DFT results

At the DFT-r2SCAN level, MnFe2Co4Ni2 in P3m1 shows an average DOS within approximately ±0.2 eV of the Fermi level of 0.880 states/eV per atom, a spin polarization near E_F of -54.12 % and a maximum local spin moment of 2.788 Bohr magnetons.

According to DFT-PBEsol, Mo3Cr2 in No. 123 (+2.4% uniaxial strain along [001], other dimensions held) has an average DOS within approximately ±0.2 eV of the Fermi level of 0.682 states/eV per atom, a ΔE vs. the undeformed cell of 11.00 meV atom⁻¹ and a uniaxial stress (tension positive) of 10.75 GPa.

At the DFT-PBEsol level, VCo4Al3 in No. 123 shows an average DOS within approximately ±0.2 eV of the Fermi level of 0.703 states/eV per atom, a spin polarization near E_F of 46.71 % and a maximum local spin moment of 0.633 Bohr magnetons.

According to DFT-HSE06, B20 manganese monogermanide (+1.5% uniaxial strain along [001]) has an average DOS within approximately ±0.2 eV of the Fermi level of 0.449 states/eV per atom, a spin polarization near E_F of -8.72 % and a maximum local spin moment of 3.201 Bohr magnetons. When MnGe (P213) is measured, the ordered moment is 1.81 μB (for Mn, in a model of a helix of constant moment, at 1.8 K, by neutron diffraction, on a powder).

According to HISS, Co2InAg3Al4 in No. 38 has an average DOS within approximately ±0.2 eV of the Fermi level of 0.225 states/eV per atom, a spin polarization near E_F of -12.28 % and a maximum local spin moment of 1.482 Bohr magnetons.

According to DFT-PBEsol, Mn3PtNi4 in No. 139 has an average DOS within approximately ±0.2 eV of the Fermi level of 1.174 states/eV per atom, a spin polarization near E_F of 15.71 % and a maximum local spin moment of 3.172 Bohr magnetons.

At the DFT-HSE06 level, Ir7Ga3 in No. 12 (on the lattice of Co7Ga3) (remark: doubtful: a control may not isolate what it is meant to, or may not be quite as described) shows an average DOS within approximately ±0.2 eV of the Fermi level of 0.305 states/eV per atom.

According to DFT-PBEsol, Cr3Pt5 in No. 123 (remark: doubtful: it relaxed to a cell whose proportions differ from the given one's by over 8%) has an average DOS within approximately ±0.2 eV of the Fermi level of 1.000 states/eV per atom, a spin polarization near E_F of 5.27 % and a maximum local spin moment of 0.361 Bohr magnetons.

At the DFT (LDA) level, PdCo2PtGe2 in No. 156 shows an average DOS within approximately ±0.2 eV of the Fermi level of 0.719 states/eV per atom.

At the DFT-PBEsol level, Ca2La2Pd2CuAg in No. 8 shows an average DOS within approximately ±0.2 eV of the Fermi level of 0.688 states/eV per atom.

According to DFT-r2SCAN, AgAuZnGeTe4 in No. 82 has an average DOS within approximately ±0.2 eV of the Fermi level of 0.092 states/eV per atom.

At the DFT (LDA) level, SiSn in P63/mmc shows an average DOS within approximately ±0.2 eV of the Fermi level of 0.510 states/eV per atom, a mean Fermi velocity ⟨v_F⟩ of 10.68 10⁵ m/s and an energy difference ΔE with respect to the P3m1 phase of 188.9 meV atom⁻¹.

At the MS-PBEl level, TiTa2MoO6 in No. 146 shows an average DOS within approximately ±0.2 eV of the Fermi level of 0.235 states/eV per atom, a spin polarization near E_F of 84.97 % and a maximum local spin moment of 0.929 Bohr magnetons.

At the DFT-r2SCAN level, Ba2Cu4Sn3Bi in No. 115 (-1% biaxial strain in the (100) plane) (remark: doubtful) shows an average DOS within approximately ±0.2 eV of the Fermi level of 0.518 states/eV per atom.

According to GFN1-xTB (tight binding), NbMo2S3Se3 in P3m1 (+0.5% uniaxial strain along [1-100]) (remark: doubtful: it relaxed to a cell whose proportions differ from the given one's by over 8%) has an average DOS within approximately ±0.2 eV of the Fermi level of 0.513 states/eV per atom, a ΔE vs. the undeformed cell of 0.186 meV atom⁻¹ and a uniaxial stress (tension positive) of 0.585 GPa.

At the DFT-PBEsol level, Pd2AuBi4 in No. 166 (at 2 GPa) shows an average DOS within approximately ±0.2 eV of the Fermi level of 0.383 states/eV per atom.

According to DFT-PBEsol, Ni5GaP in No. 123 has an average DOS within approximately ±0.2 eV of the Fermi level of 0.186 states/eV per atom, a G_H of 99.60 GPa, a Hill Young's modulus E_H of 258.3 GPa, an elastic stiffness coefficient c11 of 318.2 GPa, an elastic stiffness coefficient c12 of 163.6 GPa and an elastic stiffness coefficient c13 of 154.4 GPa.

According to DFT-HSE06, Cu4Si in I4/m (-1% uniaxial strain along [110]) has an average DOS within approximately ±0.2 eV of the Fermi level of 0.182 states/eV per atom.

At the r2SCAN+rVV10 level, FePt3 in No. 139 (+1.5% biaxial strain in the (001) plane) shows an average DOS within approximately ±0.2 eV of the Fermi level of 0.826 states/eV per atom, a mean Fermi velocity ⟨v_F⟩ of 3.246 10⁵ m/s, a spin polarization near E_F of -17.86 %, a maximum local spin moment of 3.483 Bohr magnetons, an orbital magnetic moment of the most magnetic element of 0.089 Bohr magnetons and a ΔE vs. the undeformed cell of 5.824 meV atom⁻¹. Experimentally, unstrained FePt3 (Cu3Au type, Pm-3m) has an ordered moment of 3.3 μB (for Fe, atomically ordered, neutron diffraction).

According to DFT-PBEsol, HfGa2 in Cmcm (remark: doubtful) has an average DOS within approximately ±0.2 eV of the Fermi level of 0.526 states/eV per atom.

At the HSE12s level, indium arsenide in No. 194 shows an average DOS within approximately ±0.2 eV of the Fermi level of 0.293 states/eV per atom and a mean Fermi velocity ⟨v_F⟩ of 8.453 10⁵ m/s.

At the DFT-PBEsol level, SnTe3 in P4/nmm (on the lattice of PbTe3) (remark: doubtful) shows an average DOS within approximately ±0.2 eV of the Fermi level of 0.495 states/eV per atom.

According to DFT (LDA), TaAu5 in No. 123 has an average DOS within approximately ±0.2 eV of the Fermi level of 0.467 states/eV per atom.

According to r2SCAN+SOC, GeSi2 in No. 180 has an average DOS within approximately ±0.2 eV of the Fermi level of 0.349 states/eV per atom.